DFT results

When CoInLa₃S₇ (P6₃, no. 173) (without spin polarization) is calculated with HSE06 hybrid DFT (remark: doubtful: the gap is so narrow that the bands may be crossed or inverted), the calculated minimum direct energy gap is 0.387 eV. We ran SCAN0 on ordered In₀.₇₅Ga₀.₂₅N (R3̄m, no. 166) (P = 2.5 GPa) and found that its calculated minimum direct energy gap is 2.565 eV. We ran HSE06 hybrid DFT on Ca2ScAgS4 (P2/m) (-1.2% uniaxial strain along [100]) and found that its calculated minimum direct energy gap is 2.161 eV, its hole eff. mass (directional harmonic avg.) is 0.569 m_e, its ΔE vs. the undeformed cell is 1.001 meV per atom and its uniaxial normal stress (compression negative) is -1.187 GPa. We ran DFT-LDA on Na2YAsO4 (P2/m) and found that its calculated minimum direct energy gap is 1.979 eV. When PbSe₂Zn (Pmc2₁, no. 26) is calculated with HSE06 hybrid DFT, the calculated minimum direct energy gap is 2.396 eV and the 50th-percentile optical transition energy is 5.277 eV. When F₆SiSr (R3̄, no. 148) is calculated with r²SCANh, the calculated minimum direct energy gap is 9.055 eV. When Hg₂O₇Zn₅ (I4̄m2, no. 119) is calculated with HSE06 hybrid DFT, the calculated minimum direct energy gap is 0.619 eV and the hole eff. mass (directional harmonic avg.) is 0.573 m_e. When ScInAl2N4 (P4/mmm) (on the lattice of ScInGa2N4) is calculated with HSE06 hybrid DFT, the calculated minimum direct energy gap is 2.908 eV. When a sheet of ordered GeSe₀.₅Te₀.₅ (uniaxially strained by +1.5% along a shortest lattice vector) is calculated with evGW0@r²SCAN, the calculated minimum direct energy gap is 1.171 eV. We ran HSE06+D3 on Ba2SOCl2 (C2) and found that its calculated minimum direct energy gap is 3.603 eV. When CMgN₂ (P6₃/mmc, no. 194) is calculated with Hartree-Fock, the calculated minimum direct energy gap is 12.63 eV. We ran DD-r²SCANH on HgZn5S4Te2 (R3) and found that its calculated minimum direct energy gap is 1.785 eV. When HHfITe (R3m, no. 160) is calculated with DD-PBE0, the calculated minimum direct energy gap is 2.578 eV. We ran DFT (PBEsol) on K2NiF4-type Ca2SiO4 (I4/mmm) and found that its calculated minimum direct energy gap is 5.050 eV. We ran r2SCAN meta-GGA on X2-Y2SiO5 (C2/c) (+1.5% biaxial strain in the (010) plane) and found that its calculated minimum direct energy gap is 5.353 eV. In experiments on unstrained Y2SiO5 (C2/c), the optical gap is 6.69 eV (8 K). When BeCd₃Mg₂Te₆ (P3m1, no. 156) is calculated with DD-r²SCANH, the calculated minimum direct energy gap is 2.307 eV.